Relaxed structures from a DFT study of Mn on Ti's site in SrTiO3 (Pm-3m)

They can include metastable forms and reference structures, such as a clean host or a free molecule. Learned potentials proposed many of the starting structures, and made any amorphous part.

A periodic cell (MnO36Sr12Ti11, charge +3), relaxed in r2SCAN:
60
Lattice="3.9067 7.8133 3.9067 3.9067 3.9067 -7.8133 -3.9067 7.8133 -3.9067" pbc="T T T"
Ti 1.958 9.702 -9.759
O 0.016 9.806 -9.767
Mn 1.948 13.671 -9.763
O 1.96 13.669 -7.941
Sr 3.908 3.914 -7.811
O 1.968 5.856 -7.813
Sr 0.001 7.813 -7.808
O 1.942 9.805 -7.822
Sr -0.008 11.726 -7.806
Sr 3.899 15.617 -7.817
O 1.986 3.907 -5.882
Ti 1.883 5.859 -5.86
O 4.025 5.863 -5.866
O 1.974 7.806 -5.874
O 3.913 9.731 -5.853
Ti -1.955 9.764 -5.924
Ti 1.953 9.767 -5.86
O 1.964 11.729 -5.889
O 0.019 13.688 -5.898
O 3.906 13.673 -5.884
Ti 5.858 13.668 -5.859
O 1.975 15.626 -5.895
O -1.975 7.812 -5.827
O -0.017 9.751 -5.826
Ti 1.952 13.675 -5.786
Sr 0.007 3.904 -3.904
O 1.986 5.846 -3.925
O -1.954 5.894 -3.893
Sr 0.004 7.825 -3.904
Sr 3.899 7.804 -3.907
O 5.858 9.733 -3.921
O 1.923 9.781 -3.893
Sr 0.001 11.709 -3.906
Sr 3.896 11.718 -3.908
O 1.949 13.689 -3.913
O 1.956 17.562 -3.9
O -1.957 9.771 -3.787
O -1.95 3.924 -1.952
O -0.006 5.896 -1.965
Ti 1.952 5.86 -1.954
O -1.952 7.951 -1.954
Ti 2.013 9.769 -1.954
O 3.902 9.779 -1.958
Ti 5.889 9.767 -1.986
O -1.954 11.59 -1.959
O -0.015 13.637 -1.952
O -0.001 1.951 -1.932
O 1.942 3.897 -1.931
O 1.935 7.821 -1.943
O -0.115 9.763 -1.949
O 1.923 11.72 -1.931
Ti 1.918 13.672 -1.916
O 3.911 13.66 -1.949
Sr 0.006 3.9 0.007
O 1.965 5.824 0.004
Sr -0.005 7.812 -0.007
Sr 3.902 7.812 -0.003
O 1.937 9.768 0
Ti 1.946 5.913 1.946
O 1.95 7.795 1.949

A periodic cell (MnO36Sr12Ti11, charge +1, atomic moments summing to 2 μB), relaxed in r2SCAN with forces of up to 0.21 eV/Å left:
60
Lattice="3.9067 7.8133 3.9067 3.9067 3.9067 -7.8133 -3.9067 7.8133 -3.9067" pbc="T T T"
Sr 0.029 11.74 -11.688
O 1.951 7.83 -9.766
O 0 9.781 -9.762
Ti 1.953 9.755 -9.761
Mn 1.952 13.672 -9.766
O 1.95 15.578 -9.769
Sr -0.004 7.814 -7.809
O 1.949 9.78 -7.818
Sr 0.019 11.736 -7.83
Sr 3.873 11.734 -7.841
O 1.95 13.677 -7.848
Sr 3.875 15.604 -7.841
O 0.012 5.858 -5.865
Ti 1.953 5.863 -5.856
O 3.937 5.855 -5.859
O 1.958 7.813 -5.869
Ti -1.951 9.769 -5.858
O 0 9.762 -5.852
Ti 1.956 9.766 -5.861
O 3.91 9.755 -5.856
Ti 5.855 9.769 -5.863
O 1.957 11.72 -5.864
Ti 1.947 13.669 -5.858
O 3.911 13.673 -5.872
Ti 5.859 13.668 -5.86
O 1.959 15.629 -5.862
O 1.945 1.949 -3.893
O -1.951 5.872 -3.907
O 1.963 5.858 -3.907
Sr -0.019 7.829 -3.889
Sr 3.923 7.797 -3.922
O -1.95 9.763 -3.876
O 1.943 9.768 -3.908
O 5.858 9.755 -3.908
Sr -0.02 11.702 -3.891
Sr 3.903 11.716 -3.904
O 1.961 13.676 -3.923
O 5.864 13.671 -3.911
O 1.949 3.906 -1.953
O -0.004 5.872 -1.96
Ti 1.947 5.86 -1.951
O 3.906 5.863 -1.963
O -1.95 7.865 -1.954
O -0.029 9.773 -1.955
Ti 1.947 9.763 -1.957
Ti 5.864 9.766 -1.96
O 1.957 11.724 -1.951
O 5.857 11.716 -1.957
O 0 13.659 -1.96
O 1.948 15.623 -1.955
O -0.004 1.953 -1.944
O 1.949 7.813 -1.946
O 3.895 9.768 -1.949
Ti 1.943 13.673 -1.943
Sr 0.029 3.887 0.027
O 1.957 5.846 0.003
Sr 3.908 7.811 -0.004
O 1.948 9.768 0.003
Sr 3.907 11.719 -0.001
O 1.956 7.798 1.951

A periodic cell (MnO36Sr12Ti11, charge -1, atomic moments summing to 1.9 μB), relaxed in r2SCAN with forces of up to 0.11 eV/Å left:
60
Lattice="3.9067 7.8133 3.9067 3.9067 3.9067 -7.8133 -3.9067 7.8133 -3.9067" pbc="T T T"
O 1.952 7.814 -9.767
O -0.004 9.771 -9.761
O 1.952 15.617 -9.765
O 1.959 5.86 -7.811
Sr 3.923 7.796 -7.796
O 1.955 9.766 -7.807
Sr 0.006 11.729 -7.828
O 1.943 13.672 -7.829
O 1.953 3.908 -5.856
O 0.008 5.858 -5.86
Ti 1.987 5.86 -5.857
O 3.932 5.855 -5.854
O 1.957 7.811 -5.858
Ti 5.866 9.729 -5.853
O -0.001 9.763 -5.859
Ti 1.956 9.767 -5.867
O 3.901 9.766 -5.855
O 1.949 11.716 -5.858
Ti 1.949 13.672 -5.901
O 3.904 13.67 -5.866
O 1.953 15.63 -5.856
Ti -1.951 9.767 -5.819
O 1.949 1.953 -3.9
O 1.958 5.863 -3.909
Sr -3.891 7.824 -3.891
Sr -0.016 7.823 -3.899
Sr 3.92 7.801 -3.915
O -1.944 9.765 -3.892
O 1.947 9.762 -3.905
O 5.857 9.768 -3.9
Sr -0.009 11.71 -3.893
Sr 3.912 11.722 -3.909
O 1.955 13.673 -3.914
Sr 3.908 15.626 -3.914
O 1.956 3.909 -1.957
Ti -1.961 5.897 -1.962
O 0.004 5.859 -1.959
O 3.907 5.863 -1.955
O -1.952 7.823 -1.954
O 1.948 7.815 -1.957
Mn -1.954 9.767 -1.953
O -0.026 9.77 -1.961
Ti 1.918 9.765 -1.956
O 3.898 9.767 -1.955
O 1.952 11.717 -1.958
O 0.003 13.669 -1.959
Ti 1.967 13.672 -1.968
O 1.952 15.623 -1.959
O 0.001 1.955 -1.947
Ti 1.949 5.858 -1.947
Ti 5.845 9.765 -1.938
O 1.952 5.86 -0.007
Sr -0.015 7.829 -0.017
Sr 3.902 7.813 0.006
O 1.948 9.766 -0.003
Sr -0.016 11.707 -0.015
Sr 3.899 11.717 0
O 1.955 13.67 -0.008
O 1.956 7.812 1.955
Ti 1.951 9.766 1.952

A periodic cell (MnO36Sr12Ti11, charge -1, atomic moments summing to 3.9 μB), relaxed in r2SCAN with forces of up to 0.20 eV/Å left:
60
Lattice="3.9067 7.8133 3.9067 3.9067 3.9067 -7.8133 -3.9067 7.8133 -3.9067" pbc="T T T"
Sr 0.014 11.725 -11.704
O 1.969 5.857 -7.802
O 1.963 9.721 -7.803
Sr 0.014 11.721 -7.831
O 1.945 13.683 -7.809
O 0.022 5.847 -5.857
O 3.947 5.848 -5.858
Ti 1.983 5.858 -5.855
O -1.925 7.809 -5.855
O 5.853 7.918 -5.865
O 0.007 9.749 -5.875
Ti 1.954 9.765 -5.865
Ti 5.86 9.765 -5.854
O 1.921 11.723 -5.87
Ti 1.946 13.67 -5.894
O 3.897 13.678 -5.851
O 1.925 15.632 -5.864
O 3.894 17.533 -5.858
O 1.973 3.906 -5.836
O 1.982 7.806 -5.836
Ti -1.949 9.765 -5.827
O 3.891 9.819 -5.847
O 1.974 5.855 -3.903
Sr -0.018 7.815 -3.892
Sr 3.922 7.807 -3.922
O -1.947 9.762 -3.911
O 1.931 9.772 -3.91
O 5.856 9.812 -3.891
Sr -0.017 11.714 -3.892
Sr 3.907 11.723 -3.908
O 1.959 13.678 -3.91
Sr 3.906 15.621 -3.91
O 0.014 5.808 -1.968
Ti -1.956 5.859 -1.962
O 1.925 7.821 -1.977
Mn -1.954 9.763 -1.954
O -0.041 9.777 -1.956
Ti 1.922 9.764 -1.96
O 3.884 9.78 -1.956
O 1.932 11.72 -1.977
O 0.012 13.721 -1.956
Ti 1.957 13.672 -1.967
O 1.985 3.904 -1.944
Ti 1.95 5.857 -1.95
O 3.899 5.877 -1.939
O -1.946 7.709 -1.947
Ti 5.854 9.763 -1.941
Sr 0.015 3.898 0.016
O 1.942 5.907 -0.01
Sr -0.016 7.817 -0.017
Sr 3.904 7.816 0.002
O 1.936 9.771 -0.011
O 5.854 9.764 0.004
Sr -0.018 11.711 -0.018
Sr 3.905 11.714 0
O 1.957 13.63 -0.015
O 3.916 9.762 1.943
O 1.951 7.847 1.951
Ti 1.952 9.765 1.952
O 1.957 11.688 1.957

A periodic cell (MnO36Sr12Ti11, charge -3), relaxed in r2SCAN with forces of up to 0.12 eV/Å left:
60
Lattice="3.9067 7.8133 3.9067 3.9067 3.9067 -7.8133 -3.9067 7.8133 -3.9067" pbc="T T T"
Sr 0.006 11.732 -11.703
Ti 1.937 9.83 -9.774
Mn 1.939 13.672 -9.766
O -0.024 9.805 -9.748
Sr 3.914 7.788 -7.791
O 1.965 9.768 -7.808
Sr 0.007 11.734 -7.842
Sr 3.879 11.742 -7.835
O 1.922 13.664 -7.806
Sr 3.882 15.616 -7.828
O 3.882 5.827 -5.871
O 1.975 7.818 -5.862
O 5.821 7.82 -5.852
O -0.01 9.722 -5.886
Ti 5.852 9.701 -5.854
Ti 1.948 9.768 -5.867
O 3.896 13.617 -5.878
Ti 1.931 13.671 -5.939
Ti 5.85 13.673 -5.861
O 1.987 15.624 -5.862
O 5.793 15.619 -5.854
O -0.019 5.914 -5.836
Ti 2.02 5.863 -5.849
Ti -1.953 9.771 -5.781
O 3.887 9.813 -5.843
O 1.889 11.711 -5.849
O 1.954 5.87 -3.9
Sr -0.043 7.824 -3.89
Sr 3.922 7.801 -3.923
O -1.944 9.776 -3.914
O 1.927 9.752 -3.912
O 5.872 9.779 -3.898
Sr -0.025 11.711 -3.884
Sr 3.902 11.723 -3.905
O 1.962 13.674 -3.9
O 5.823 13.669 -3.909
Sr 3.893 15.622 -3.915
O 1.994 3.913 -1.968
O -0.006 5.809 -1.972
O -1.935 7.805 -1.962
O 1.905 7.806 -1.953
O 3.903 9.71 -1.977
Ti 1.863 9.765 -1.965
O 1.993 11.718 -1.964
O -0.003 13.636 -1.975
Ti 1.963 13.675 -1.975
O 1.892 15.627 -1.954
O -0.017 2.006 -1.935
Ti 1.936 5.86 -1.946
O 3.89 5.902 -1.927
O -0.001 9.799 -1.944
Ti 5.827 9.766 -1.93
O 5.794 11.721 -1.944
O 1.915 5.856 -0.006
Sr 3.895 7.821 0.005
O 1.96 9.769 0.002
O 5.827 9.767 -0.005
Sr 3.882 11.712 -0.002
O 1.915 13.66 -0.01
O 1.991 7.822 1.95

A periodic cell (MnO36Sr12Ti11, charge -2, atomic moments summing to 1.1 μB), relaxed in r2SCAN with forces of up to 0.11 eV/Å left:
60
Lattice="3.9067 7.8133 3.9067 3.9067 3.9067 -7.8133 -3.9067 7.8133 -3.9067" pbc="T T T"
Sr -0.001 11.719 -11.712
O -0.009 9.784 -9.757
Ti 1.942 9.796 -9.772
O 1.949 11.747 -9.769
Mn 1.947 13.673 -9.768
O 1.941 15.597 -9.764
Sr 3.909 7.797 -7.803
O 1.959 9.778 -7.815
Sr -0.006 11.721 -7.829
Sr 3.893 11.737 -7.824
O 1.939 13.668 -7.818
Sr 3.894 15.621 -7.824
O -0.012 5.869 -5.854
Ti 2.004 5.861 -5.853
O 3.907 5.852 -5.868
O 1.954 7.813 -5.862
Ti 5.858 9.734 -5.859
O -0.004 9.757 -5.873
Ti 1.948 9.767 -5.864
O 3.901 9.762 -5.853
O 1.937 11.716 -5.863
Ti 1.939 13.671 -5.915
O 3.903 13.66 -5.865
Ti 5.852 13.672 -5.862
O 1.957 15.624 -5.865
O 5.843 15.631 -5.86
Ti -1.952 9.767 -5.806
O 1.948 5.862 -3.902
Sr -0.019 7.818 -3.9
Sr 3.912 7.807 -3.915
O -1.955 9.769 -3.903
O 1.945 9.763 -3.912
O 5.858 9.757 -3.905
Sr -0.01 11.716 -3.892
Sr 3.909 11.726 -3.908
O 1.952 13.672 -3.904
O 5.845 13.673 -3.911
Sr 3.901 15.62 -3.916
O 1.953 3.909 -1.952
O -0.011 5.862 -1.961
Ti 1.945 5.857 -1.951
O 1.937 7.811 -1.952
Ti 1.893 9.764 -1.962
O 3.901 9.755 -1.961
O 1.951 11.716 -1.955
O 5.845 11.722 -1.952
O -0.008 13.653 -1.963
Ti 1.97 13.673 -1.972
O -0.012 1.965 -1.948
O 3.896 5.866 -1.942
O -0.013 9.772 -1.948
Ti 5.834 9.765 -1.936
O 1.93 15.628 -1.949
O 1.933 5.847 0
Sr 3.899 7.816 0.008
O 1.955 9.765 0.003
O 5.844 9.764 -0.003
Sr 3.895 11.712 -0.002
O 1.937 13.68 -0.003
O 1.957 7.806 1.954

A periodic cell (MnO36Sr12Ti11, atomic moments summing to 2.9 μB), relaxed in r2SCAN:
60
Lattice="3.9067 7.8133 3.9067 3.9067 3.9067 -7.8133 -3.9067 7.8133 -3.9067" pbc="T T T"
Sr 0.017 11.736 -11.701
O 1.951 7.829 -9.767
O -0.002 9.779 -9.763
Ti 1.951 9.774 -9.765
Mn 1.952 13.672 -9.767
O 1.95 15.582 -9.767
O 1.949 13.676 -7.858
O 1.957 5.858 -7.815
Sr 3.923 7.795 -7.795
O 1.953 9.777 -7.815
Sr 0.017 11.737 -7.832
Sr 3.886 11.734 -7.83
Sr 3.886 15.607 -7.83
O 1.955 3.905 -5.86
O 0.015 5.859 -5.861
Ti 1.966 5.863 -5.857
O 3.95 5.853 -5.862
O -1.956 7.812 -5.857
O 1.965 7.811 -5.867
O -0.001 9.762 -5.856
Ti 1.953 9.766 -5.86
O 3.908 9.759 -5.855
Ti 5.858 9.751 -5.86
O 1.957 11.721 -5.869
Ti 1.948 13.67 -5.872
O 3.908 13.673 -5.87
Ti 5.858 13.669 -5.86
O 1.956 15.628 -5.865
Ti -1.952 9.77 -5.846
O 1.947 1.948 -3.892
O -1.954 5.869 -3.91
O 1.963 5.859 -3.908
Sr -0.022 7.829 -3.889
Sr 3.923 7.796 -3.923
O -1.949 9.764 -3.864
O 1.943 9.767 -3.907
O 5.86 9.758 -3.905
Sr -0.019 11.704 -3.89
Sr 3.906 11.718 -3.904
O 1.959 13.677 -3.923
Sr 3.905 15.626 -3.907
O -0.001 5.868 -1.96
Ti 1.95 5.859 -1.952
O 3.907 5.864 -1.959
O -1.95 7.86 -1.954
O -0.043 9.773 -1.953
Ti 1.936 9.763 -1.955
O 3.892 9.767 -1.954
Ti 5.857 9.767 -1.953
O 1.952 11.721 -1.956
O 0.002 13.661 -1.96
Ti 1.952 13.673 -1.952
O -0.001 1.954 -1.945
O 1.95 3.905 -1.948
O 1.943 7.815 -1.948
O 1.953 5.848 0.001
Sr 3.905 7.812 0.002
O 1.95 9.769 0.001
Sr 3.904 11.719 -0.001
O 1.956 7.799 1.952

A periodic cell (MnO36Sr12Ti11, charge +2, atomic moments summing to 1.1 μB), relaxed in r2SCAN with forces of up to 0.32 eV/Å left:
60
Lattice="3.9067 7.8133 3.9067 3.9067 3.9067 -7.8133 -3.9067 7.8133 -3.9067" pbc="T T T"
Sr 0.033 11.747 -11.685
Mn 1.952 13.673 -9.767
O 1.949 15.605 -9.769
O 1.951 13.682 -7.857
O 1.971 5.858 -7.813
O -1.956 9.765 -7.797
O 1.959 9.763 -7.817
Sr 0.023 11.737 -7.837
Sr 3.876 11.748 -7.839
Sr 3.871 15.597 -7.845
O 1.952 3.902 -5.855
O 3.965 5.849 -5.858
O 0.023 5.86 -5.867
Ti 1.937 5.861 -5.854
O -1.947 7.81 -5.863
O 1.969 7.811 -5.86
Ti -1.948 9.769 -5.863
O 0.002 9.764 -5.86
Ti 1.954 9.766 -5.866
O 3.904 9.777 -5.852
Ti 5.853 9.764 -5.86
O 1.947 11.723 -5.873
Ti 1.946 13.67 -5.853
O 3.907 13.674 -5.852
O 1.946 15.629 -5.858
O 3.9 17.574 -5.86
Sr 0.001 3.905 -3.906
O 1.973 5.861 -3.911
Sr -0.025 7.832 -3.885
Sr 3.93 7.793 -3.927
O -1.949 9.757 -3.869
O 1.935 9.764 -3.904
O 5.855 9.768 -3.9
Sr -0.025 11.7 -3.883
Sr 3.904 11.72 -3.907
O 1.955 13.674 -3.926
Sr 3.905 15.625 -3.906
O -1.956 3.92 -1.957
O 0.003 5.85 -1.965
Ti -1.951 5.86 -1.951
O 3.906 5.862 -1.957
O -1.95 7.836 -1.952
O 1.937 7.814 -1.953
O -0.057 9.778 -1.96
Ti 1.964 9.764 -1.958
Ti 5.873 9.766 -1.961
O 1.953 11.723 -1.961
O 0.006 13.677 -1.955
O 1.959 3.903 -1.941
Ti 1.95 5.859 -1.946
O 3.883 9.766 -1.947
Ti 1.935 13.673 -1.942
Sr 0.025 3.879 0.025
O 1.949 5.862 0.002
Sr 3.905 7.814 0.001
O 1.933 9.768 -0.002
O 1.957 13.671 -0.008
O 3.905 9.766 1.945
O 1.956 7.8 1.955
Ti 1.953 9.765 1.953

A periodic cell (MnO36Sr12Ti11, charge +3), relaxed in HSE06 with forces of up to 0.14 eV/Å left:
60
Lattice="3.9067 7.8133 3.9067 3.9067 3.9067 -7.8133 -3.9067 7.8133 -3.9067" pbc="T T T"
O 0.015 9.804 -9.77
Mn 1.942 13.667 -9.758
Ti 1.973 9.665 -9.741
O 1.955 13.673 -7.978
Sr 3.912 3.938 -7.806
O 1.971 5.855 -7.817
Sr -0.004 7.812 -7.795
O -1.952 9.752 -7.801
O 1.944 9.808 -7.831
Sr -0.005 11.729 -7.801
Ti -1.955 9.764 -5.967
O 1.986 3.905 -5.877
O 0.011 5.848 -5.859
Ti 1.835 5.859 -5.859
O 4.061 5.865 -5.863
O 1.978 7.803 -5.878
O 3.921 9.727 -5.853
Ti 1.945 9.766 -5.852
O 1.971 11.731 -5.888
O 0.018 13.682 -5.898
O 3.909 13.674 -5.882
Ti 5.856 13.667 -5.858
O 1.974 15.627 -5.894
O -1.971 7.811 -5.828
O -0.014 9.758 -5.831
Ti 1.95 13.673 -5.739
Sr 0.014 3.901 -3.91
O -1.959 5.895 -3.892
O 1.987 5.851 -3.926
Sr 0 7.839 -3.899
Sr 3.897 7.801 -3.906
O 5.863 9.73 -3.922
O 1.926 9.777 -3.895
Sr -0.013 11.693 -3.902
Sr 3.89 11.718 -3.901
O 1.951 13.685 -3.918
O -1.956 9.772 -3.756
O -0.012 5.898 -1.966
Ti 1.958 5.861 -1.961
O -1.951 7.985 -1.96
O -0.143 9.764 -1.952
Ti 2.057 9.77 -1.951
O 3.894 9.78 -1.955
Ti 5.928 9.766 -2.027
O -1.95 11.558 -1.956
O -0.004 1.95 -1.933
O -1.95 3.929 -1.949
O 1.938 3.897 -1.935
O 1.932 7.823 -1.942
O 1.924 11.723 -1.936
O -0.014 13.639 -1.949
Ti 1.878 13.673 -1.873
Sr 0.018 3.893 0.013
O 1.966 5.824 0.01
Sr -0.01 7.822 -0.014
Sr 3.906 7.817 -0.017
O 1.937 9.767 0.004
Sr -0.011 11.682 -0.013
Ti 1.93 5.947 1.929
O 1.95 7.787 1.95

A periodic cell (MnO36Sr12Ti11, charge +3, net moment 6 μB), relaxed in HSE06 with forces of up to 0.11 eV/Å left:
60
Lattice="3.9067 7.8133 3.9067 3.9067 3.9067 -7.8133 -3.9067 7.8133 -3.9067" pbc="T T T"
O 0.027 9.844 -9.786
Mn 1.944 13.674 -9.756
O 1.93 7.831 -9.748
O 1.813 13.71 -7.921
O 2.011 5.854 -7.8
Sr 0.002 7.813 -7.797
Sr 3.867 7.833 -7.817
O -1.943 9.756 -7.809
O 1.949 9.799 -7.831
Sr 0 11.697 -7.788
Sr 3.907 11.698 -7.774
Sr 3.929 15.625 -7.78
Ti -1.963 9.78 -5.981
Ti 1.832 5.846 -5.854
O 1.954 7.8 -5.875
O 3.923 9.734 -5.857
O 1.966 11.733 -5.863
O 3.894 13.677 -5.917
O 1.985 15.64 -5.854
O -1.955 7.841 -5.765
O -0.006 9.766 -5.848
Ti 1.929 9.765 -5.835
O 5.84 11.703 -5.838
O 4.013 5.824 -5.722
Ti 1.946 13.685 -5.741
O 1.953 5.845 -3.914
Sr 0.031 7.798 -3.935
Sr 3.881 7.835 -3.907
O 5.877 9.689 -3.934
O 1.941 9.766 -3.901
Sr 0.029 11.734 -3.94
Sr 3.886 11.717 -3.913
Sr 7.78 11.718 -3.933
O 1.964 13.698 -3.906
O -2.002 9.86 -3.806
O -1.887 11.611 -2.103
O -0.002 5.842 -1.955
Ti 1.964 5.859 -1.966
O 3.912 5.874 -1.952
O 1.928 7.822 -1.958
O -1.802 7.926 -2.019
O 3.902 9.777 -1.963
Ti 5.936 9.766 -2.03
O 1.857 11.691 -1.952
O 5.852 11.706 -1.987
O 3.904 13.648 -1.965
O -0.001 13.701 -1.957
O 1.96 3.897 -1.928
Ti -1.908 5.79 -1.919
O -0.1 9.673 -1.908
Ti 2.073 9.751 -1.945
Ti 1.868 13.673 -1.87
O 1.954 5.876 0.002
Sr 3.907 7.823 -0.007
O 1.967 9.762 0.008
Sr 3.914 11.707 0.002
O 1.956 13.644 -0.002
Ti 1.918 5.925 1.905
Ti 1.961 9.764 1.944
O 3.898 9.77 1.939

A periodic cell (MnO36Sr12Ti11, net moment 3 μB), relaxed in HSE06 with forces of up to 0.10 eV/Å left:
60
Lattice="3.9067 7.8133 3.9067 3.9067 3.9067 -7.8133 -3.9067 7.8133 -3.9067" pbc="T T T"
Sr 0.015 11.735 -11.702
O 1.952 7.825 -9.766
O 0.001 9.779 -9.762
Ti 1.953 9.764 -9.764
Mn 1.952 13.672 -9.766
O 1.949 15.589 -9.769
O 1.95 13.675 -7.852
Sr 3.921 7.794 -7.797
O 1.953 9.777 -7.815
Sr 0.016 11.737 -7.834
Sr 3.887 11.736 -7.83
Sr 3.887 15.609 -7.829
O 1.955 3.905 -5.861
O 0.008 5.858 -5.861
Ti 1.955 5.863 -5.857
O 3.944 5.854 -5.863
O -1.956 7.812 -5.855
O 1.963 7.81 -5.867
Ti -1.953 9.769 -5.857
O -0.002 9.761 -5.855
Ti 1.952 9.766 -5.859
O 3.907 9.759 -5.856
Ti 5.857 9.762 -5.861
O 1.955 11.722 -5.868
Ti 1.949 13.67 -5.861
O 3.908 13.672 -5.869
Ti 5.858 13.669 -5.86
O 1.957 15.627 -5.867
O -1.953 5.869 -3.907
O 1.963 5.858 -3.91
Sr -0.021 7.829 -3.887
Sr 3.924 7.795 -3.924
O -1.951 9.764 -3.871
O 1.943 9.767 -3.905
O 5.859 9.758 -3.909
Sr -0.018 11.702 -3.887
Sr 3.906 11.719 -3.906
O 1.958 13.677 -3.917
O 5.861 13.671 -3.908
Sr 3.903 15.626 -3.908
O -0.001 5.868 -1.959
Ti 1.95 5.859 -1.953
O 3.909 5.864 -1.959
O -1.95 7.854 -1.954
O -0.036 9.772 -1.951
Ti 1.947 9.763 -1.955
O 3.899 9.768 -1.954
Ti 5.862 9.766 -1.957
O 1.952 11.72 -1.954
O -0.001 13.661 -1.96
O -0.001 1.954 -1.946
O 1.951 3.903 -1.946
O 1.944 7.816 -1.947
Ti 1.947 13.673 -1.947
O 1.953 5.849 0
Sr 3.907 7.813 0.002
O 1.951 9.769 0
O 5.855 9.762 0.007
Sr 3.904 11.718 0.001
O 1.955 7.804 1.95

A periodic cell (MnO36Sr12Ti11, charge -3), relaxed in HSE06 with forces of up to 0.12 eV/Å left:
60
Lattice="3.9067 7.8133 3.9067 3.9067 3.9067 -7.8133 -3.9067 7.8133 -3.9067" pbc="T T T"
Sr 0.009 11.734 -11.699
Ti 1.933 9.825 -9.777
Mn 1.939 13.672 -9.767
O -0.024 9.808 -9.74
Sr 3.919 7.785 -7.787
O 1.971 9.763 -7.803
Sr 0.008 11.736 -7.847
Sr 3.871 11.748 -7.842
O 1.911 13.659 -7.757
Sr 3.872 15.614 -7.834
O 3.834 5.822 -5.872
O 1.984 7.823 -5.864
O 5.809 7.873 -5.85
O -0.004 9.712 -5.897
Ti 1.948 9.768 -5.868
O 3.896 13.603 -5.882
Ti 1.929 13.669 -5.936
Ti 5.85 13.672 -5.859
O 1.995 15.625 -5.86
O 5.781 15.601 -5.857
O -0.033 5.926 -5.83
Ti 2.015 5.863 -5.848
Ti 5.857 9.706 -5.849
Ti -1.951 9.773 -5.785
O 3.884 9.831 -5.842
O 1.872 11.706 -5.843
O -1.936 9.78 -3.964
O 1.952 5.874 -3.896
Sr -0.042 7.832 -3.885
Sr 3.925 7.796 -3.927
O 1.932 9.751 -3.919
O 5.873 9.787 -3.897
Sr -0.029 11.706 -3.875
Sr 3.905 11.726 -3.908
O 1.968 13.674 -3.89
O 5.815 13.669 -3.907
Sr 3.896 15.621 -3.918
O 2.007 3.918 -1.973
O -0.004 5.792 -1.975
O -1.928 7.751 -1.965
O 1.897 7.801 -1.951
O 3.914 9.697 -1.982
Ti 1.865 9.765 -1.966
O 2.011 11.718 -1.967
O -0.001 13.629 -1.981
Ti 1.969 13.677 -1.981
O 1.886 15.627 -1.953
O -0.015 2.019 -1.933
Ti 1.935 5.86 -1.946
O 3.885 5.912 -1.917
O 0.046 9.806 -1.944
Ti 5.822 9.766 -1.925
O 5.777 11.72 -1.938
O 1.91 5.861 -0.011
Sr 3.894 7.819 0.011
O 1.971 9.769 0.001
O 5.82 9.763 -0.017
Sr 3.886 11.716 0.002
O 1.913 13.65 -0.011
O 2.006 7.834 1.948

A periodic cell (MnO36Sr12Ti11, charge -3, net moment 6 μB), relaxed in HSE06:
60
Lattice="3.9067 7.8133 3.9067 3.9067 3.9067 -7.8133 -3.9067 7.8133 -3.9067" pbc="T T T"
Ti 1.945 9.783 -9.753
Mn 1.941 13.673 -9.767
O -0.014 9.938 -9.685
Sr 3.905 7.811 -7.803
O 2.042 9.791 -7.829
Sr 0 11.72 -7.819
Sr 3.884 11.72 -7.825
Sr 3.884 15.638 -7.801
O 1.806 13.616 -7.703
O 3.774 5.62 -5.969
O 0.007 9.577 -5.985
Ti 1.97 5.868 -5.851
O 2.137 7.819 -5.895
Ti 5.845 9.749 -5.874
O 3.889 13.483 -5.947
Ti 1.93 13.655 -5.88
Ti 5.848 13.673 -5.86
O 2.124 15.625 -5.893
O -0.035 6.074 -5.769
O 5.607 7.937 -5.794
Ti -1.954 9.783 -5.841
Ti 1.951 9.751 -5.84
O 3.878 10.01 -5.788
O 1.731 11.729 -5.791
O 5.655 15.597 -5.828
O -1.832 9.822 -4.017
O 2.013 5.905 -3.899
Sr -0.036 7.828 -3.915
Sr 3.918 7.797 -3.899
O 1.868 9.72 -3.914
O 5.94 9.844 -3.901
Sr -0.024 11.718 -3.902
Sr 3.908 11.734 -3.908
O 5.722 13.636 -3.927
O 2.028 13.719 -3.883
Sr 3.886 15.613 -3.921
O 2.151 3.896 -2.023
O 0.003 5.616 -2.026
Ti 1.933 5.874 -1.975
O -1.726 7.688 -2.02
O 3.916 9.552 -2.045
Ti 1.912 9.757 -1.963
O 2.181 11.742 -2.002
O -0.011 13.5 -2.036
Ti 1.966 13.657 -1.963
O -0.008 2.142 -1.867
O 1.745 7.807 -1.918
Ti 5.823 9.783 -1.945
O 5.608 11.696 -1.905
O 1.757 15.626 -1.921
O 3.874 6.049 -1.828
O 0.108 10.006 -1.844
O 1.839 5.834 0.015
Sr 3.903 7.825 0.013
O 5.761 9.719 -0.024
O 2.066 9.803 0.018
Sr 3.881 11.705 0.001
O 1.848 13.595 -0.007
Sr -0.002 15.615 -0.013
O 2.133 7.841 1.92
